Simulation summary

DFT-PBEsol gives NaGaGeSeS3 (P1) a volume of 25 Å³ per atom.
DFT (LDA) gives orthorhombic iron ditelluride (at 1.5 gigapascals) a volume of 19 Å³ per atom. In the lab, FeTe2 (Pnnm) at ambient pressure shows a volume of 21.44 Å³/atom (diffraction).
rev-vdW-DF2 gives 3R-tungsten disulphide (at 6 gigapascals) a volume of 16 Å³ per atom. In experiments on WS2 (R3m) at ambient pressure, the volume is 17.74 Å³/atom (diffraction).
DFT-r2SCAN gives Hf2Ta2C3N (Pmmm) a volume of 12 Å³ per atom.
MS1 predicts that Zn₄MgSr (P6/mmm) has a volume of 21 Å³ per atom.
LAK predicts that CrSn2 (I4/mmm) has a volume of 19 Å³ per atom. Experimentally, CrSn2 (Fddd) has a volume of 19.68 Å³/atom (diffraction).
DFT-PBEsol gives NaRbTe (P4/nmm) a volume of 36 Å³ per atom.
PET-OMAD-S (machine-learned potential) gives Cd₃HgTe₄ (Pmm2) a volume of 34 Å³ per atom.